DFT results

## FePd (No. 70)
EAM (force field) results
frequency of the highest optical mode at Γ in the computed cell: 236.2 1/cm

## stannite Cu2CdGeSe4 (No. 121)
PET-MAD-S 1.6 (machine-learned potential) results
mean κ_lat (T = 300 K): 3.816 W/m·K
lattice thermal conductivity perpendicular to the c axis at 300 K: 3.866 W/m·K
lattice thermal conductivity parallel to c (300 K): 3.716 W/m·K
orientation-averaged phonon thermal conductivity at 300 K for isotopically pure material: 3.856 W/m·K

## Li2AgAuZrS4 (No. 23)
TM results
ΔH_f: -0.9 eV/atom

## Li2CdGeSe2Te2 (No. 42)
PBEsol+D3 results
computed E_g: 0.5 eV

## TaNb3B2C2 (No. 8)
N12 results
remark: doubtful: the cell and its end members may not have kept one structure
excess enthalpy over a mechanical mixture of Cm TaNb3B4 and Cm TaNb3C4: 345.3 meV/atom

## LaNi3Cu2 (No. 191), +2.4% biaxial strain in the (0001) plane, other dimensions held
r2SCAN results
mean nearest-neighbor separation: 2.553 Å
shortest Cu nearest-neighbour distance: 2.466 Å
longest center-to-vertex distance in the Cu coordination polyhedron: 2.466 Å

## Hf2TiNbN4 (P2/m)
r2SCAN results
DOS near E_F (about ±0.2 eV): 0.382 states/eV per atom

## CsI3 (R-3m)
r2SCAN results
computed E_g: 1.9 eV
experiment: CsI3 (Pnma): band gap 1.79 eV (single crystal)

## Na2Li2ZrO4 (No. 12)
PBEsol results
cell volume per atom: 12 Å³/atom

## L12 TiPt3 (No. 221), -1% uniaxial strain along [111]
PBEsol results
remark: without LO-TO splitting
highest-frequency Γ mode without LO–TO splitting: 183 1/cm

## BaCd2Ge2 (No. 139)
BEEF-vdW results
DOS near E_F (about ±0.2 eV): 0.419 states/eV per atom

## Ra2YMoO6 (No. 225), -0.75% biaxial strain in the (001) plane
r2SCAN results
cell volume per atom: 15 Å³/atom